First-principles data

Calculations on ordered LiTa0.5Nb0.5O3 [No. 146] (+3% biaxial strain in the (0001) plane) with CHGNet 0.3.0 (machine-learned potential) yield an E(ε) − E(0) of 9.554 meV atom⁻¹ and an average in-plane stress (σxx + σyy)/2 (tensile > 0) of 4.302 GPa.
With WC, we obtain for PbCsClBr2 [No. 123] (at 1.5 GPa) a cell volume per atom of 37.2 Å3/atom.
Calculations on NbTiV2O8 [Imm2] with hybrid DFT (HSE06) yield a net spin moment of 0.25 μB/atom.
Calculations on AlCuNb2 [No. 47] (+2% biaxial strain in the (001) plane) with LAK yield an electronic density of states near the Fermi level (within about 0.2 eV) of 0.613 states/eV per atom and a ⟨vF⟩ of 3.917 10⁵ m/s.
With DFT (PBE), we obtain for InY3N4 [No. 15] a cell volume per atom of 14.4 Å3/atom.
Calculations on cubic BaZrO3 [Pm-3m] (+2.4% biaxial strain in the (110) plane, other dimensions held) with DFT (PBE) yield a calculated electronic band gap of 2.94 eV. Experiment gives unstrained BaZrO3 (cubic perovskite, Pm-3m) a band gap of 4.8 eV (powder, UV-visible spectroscopy).
Calculations on CrTiN2 [No. 123] with DFT (PBE) yield a formation enthalpy of -1.06 eV per atom.
Calculations on Tl3AsSe2S [No. 8] (+1.5% biaxial strain in the (001) plane) with DFT (PBEsol) yield a lattice constant a of 7.381 angstrom, a b-axis lattice constant of 9.729 angstrom, a c of 6.053 angstrom, a calculated density of 7.593 g cm⁻³, an average nearest-neighbour interatomic distance of 2.648 angstrom and a minimum distance from As to its nearest neighbors of 2.251 angstrom.